According to r2SCAN, Mn1 Ru4 Zr5 [P4/mmm, tetragonal] has a mean Bader effective charge QB of Zr of 1.43 e, a mean Bader effective charge QB of Mn of -0.82 e and a mean Bader effective charge QB of Ru of -1.58 e.

At the r2SCAN+rVV10 level, Au1 Ba1 Bi1 Ca1 [F-43m, cubic] shows an energy offset between the first and second valence bands of 0.94 eV.

At the r2SCAN level, Fe8 Hf1 Sc3 [R3m, rhombohedral] (remark: metallic, and in good metals electrons carry most of the heat) shows a B/G ratio of 1.76, a compressional wave velocity of 5.77 km/s, a S-wave velocity VS of 3.28 km/s, a mean acoustic wave velocity of 3.65 km/s, a Debye temperature (ΘD) of 445 K and an amorphous limit of the lattice thermal conductivity of 1.2 W/mK.

At the r2SCAN level, VCo5Pt6 [Immm] shows a shortest Co–Pt bond length of 2.65 angstrom, a shortest V–Pt bond length of 2.65 angstrom and a Co–Co nearest-neighbor distance of 2.66 angstrom.

According to r2SCAN, Ca1 La1 Pd1 Si3 [Fmmm, orthorhombic] has a ρλ product along the least favorable axis of 85.1 ×10⁻¹⁶ Ω m².

According to r2SCAN+rVV10, BaAt2 [P-62m] has an E_above_hull of 0.0 meV per atom, a ρ_calc of 6.89 g/cm³ and a formation enthalpy with spin-orbit coupling of -1.677 eV/atom.

Experimentally, Pd1 Te2 (P-3m1) has a band gap of 0 eV (a metal, no gap). According to r2SCAN, Pd1 Te2 [Pa-3, cubic] has a theoretical band-gap energy (incl. SOC) of 0.00 eV.

According to r2SCAN, Au1 La5 Pd2 [I4/mcm, tetragonal] has a volume of 28.4 Å³/atom.

At the r2SCAN+rVV10 level, KGaThBr6 [P-31c] shows a heat of formation of -1.63 eV/atom.

According to r2SCAN shifted to the HSE06 gap, TlInF3 [I4/mmm] has a RI (long-wavelength limit) of 1.83, an ion-clamped dielectric constant of 3.34, a real refractive index (589 nm) of 1.88, an optical birefringence (λ → ∞) of 0.078, a birefringence (λ = 589 nm) of 0.101 and a V-number of 22.

At the HSE06 level, Mn7 O24 P6 [P-1, triclinic] shows a theoretical energy gap of 1.79 eV.

According to r2SCAN, Mo1 Nb1 [P4/nmm, tetragonal] has a Nb 4d orbital occupancy per atom of 4.2, an occupied Nb 4d band center relative to the Fermi level of -2.01 eV, a Mo 4d orbital occupancy per atom of 5.2 and an occupied Mo 4d band center relative to the Fermi level of -2.24 eV.